Simulation summary

Crystal & Space group & Case & Functional & Remark & Calculated minimum vertical band gap [eV] & measured \\
\hline
PbSnO3 & Amm2, orthorhombic & - & LDA & - & 2.266 & PbSnO3 (Fd-3m): band gap = 2.8 eV (powder, UV-vis diffuse reflectance) \\
SbBN2 & R3, rhombohedral & fixed AlBN2 cell & PBE+D3(BJ) & - & 1.548 & - \\
Ba2SnTiO6 & Fm-3m & -3% uniaxial strain along [110] & PBEsol & - & 3.011 & - \\
ZrCoBi & F-43m & -1.5% uniaxial strain along [110] & LDA & - & 1.723 & - \\
Tl2In2IClBr2 & P4mm, tetragonal & [110] axis strained by -3.6%, remaining dimensions unchanged & HSE06@PBE & - & 1.915 & - \\
Bi3Sb5 & R3m, rhombohedral & - & PBE & doubtful: the gap is so narrow that the bands may be crossed or inverted & 0.136 & - \\
wurtzite AlN & P63mc & -1.6% biaxial strain in the (0001) plane & AM05 & - & 4.579 & unstrained AlN (wurtzite, P63mc): band gap = 6.28 eV (300 K) \\
GaScO3 & P3m1 & - & PBE+D3(BJ) & - & 1.731 & - \\
Pb4S3Se & C2/m & - & r2SCAN & - & 0.699 & - \\
Pb4SSe3 & Pmm2, orthorhombic & - & r²SCAN+rVV10 & - & 0.567 & - \\
GeSiO4 & F-43m, cubic & fixed HfSiO4 cell & GW (G0W0 from PBE) & - & 3.740 & - \\
M'-LuTaO4 & P2/c & +1% uniaxial strain along [010] & PBEsol & - & 4.350 & - \\
Sc3In2AlN6 & P3m1, trigonal & (0001) plane strained biaxially by +1.5%, remaining dimensions unchanged & LDA & - & 1.223 & - \\
In3GaSe4 & I422, tetragonal & ε_biax = -2.4% in the (110) plane & PBE & - & 0.364 & - \\
HfSiC2 & Cm, monoclinic & - & TPSS & - & 0.885 & - \\
GaAl5P3As3 & P3m1, trigonal & - & r2SCAN & - & 2.106 & - \\